First-principles data

compound & symmetry & case & measured & functional & remark & result \\
\hline
δ-GaSe & P63mc & sheet, 3 layers & GaSe (phase not stated): electron affinity 3.35 eV & rev-vdW-DF2 & - & E$_{vac}$ − E$_{CBM}$ 4.40 eV \\
Ca3ZnN & Pm-3m & - & - & LDA & - & atomic volume 21.6 Å³ per atom \\
MoNbS$_{2}$Se$_{2}$ & Imm2 & V$_{\mathrm{Se}}^{×}$ (next to 3 Mo), 24-atom supercell & - & PBEsol & - & average DOS within approximately ±0.4 eV of the Fermi level 0.504 states/eV per atom \\
CdZn4S4Se & I-4m2 & I substituting for Se, 1 in 5 & - & HSE06 & - & computed largest gap near E$_{F}$ 2.612 eV; computed highest occupied to lowest unoccupied eigenvalue gap 0.000 eV \\
Ti-Ga compound Ti$_{3}$Ga & Pm$\bar{3}$m & (111) surface plane, d$_{slab}$ = 9.2 Å & - & PET-MAD-S 1.6 (machine-learned potential) & - & surface energy σ 2.04 J/m2 \\
VCu2 & P6/mmm & (10-10) surface, 14.3 Å film & - & r²SCAN & - & mean NN distance 2.396 Å; separation of the film's two opposite outermost atomic planes 13.17 Å; minimum interatomic distance 2.394 Å \\
cesium potassium cobalt oxide CsK$_{2}$CoO$_{2}$ & I4/mmm & Rb$_{\mathrm{Cs}}$, 1 in every 5 substituted & - & mBEEF & - & total spin moment per cell 10 μ_B; largest atomic spin magnetic moment 1.797 μ_B \\
strontium titanium ruthenium oxide Sr$_{3}$TiRuO$_{7}$ & I4mm & V$_{\mathrm{O}}^{×}$ (next to 2 Ru), 48-atom supercell & - & r²SCAN & doubtful: the cells may differ in a second way, such as a distortion that only some of them made, so their differences needn't come from the stated change & greatest distance moved by any host atom 0.284 Å \\
ZrSe5 & Cmcm & - & - & vdW-DF2 & - & bulk modulus K 23 GPa \\
barium gallium nitride Ba$_{6}$Ga$_{5}$N & R$\bar{3}$c & - & - & PET-MAD-S 1.6 (machine-learned potential) & - & enthalpy of formation -0.61 eV/atom \\
(010) MnSbSe$_2$Br surface & Pnma & thickness t = 7.9 Å & - & r²SCAN & not the ground state & ionisation energy 5.51 eV \\
scandium nickel carbide Sc$_{3}$NiC$_{4}$ & Immm & - & a = 3.411, b = 4.391, c = 11.923 Å (single crystal, single-crystal X-ray diffraction, on the paper's own axes) & r²SCAN & - & a 3.444 Å; b-axis lattice constant 4.354 Å; c-axis length 11.85 Å; mass per unit volume 4.517 g/cm^3; mean NN distance 1.870 Å; minimum interatomic distance 1.455 Å \\
Pb$_{2}$SeTe & I4$_{1}$/amd & V$_{\mathrm{Se}}^{×}$, supercell size: 32 atoms, reference: pure elements & - & r²SCAN+rVV10 & doubtful & energy of formation 2.90 eV \\
Ba-Ag compound Ba$_{5}$Ag & P4/mmm & - & - & r²SCAN+SOC & - & atomic volume 54.6 Å³ per atom \\
lanthanum silver antimonide LaAgSb$_{2}$ & P4/nmm & (100) surface plane, d$_{slab}$ = 8.8 Å & - & WC & doubtful & average DOS within approximately ±0.2 eV of the Fermi level 0.291 states/eV per atom \\
Sc-Hf-Zr-Ti compound Sc$_{2}$HfZr$_{4}$Ti & P4/mmm & He$_{\mathrm{i}}^{×}$, supercell size: 32 atoms, reference: pure elements & - & PBEsol & - & energy of formation 1.98 eV \\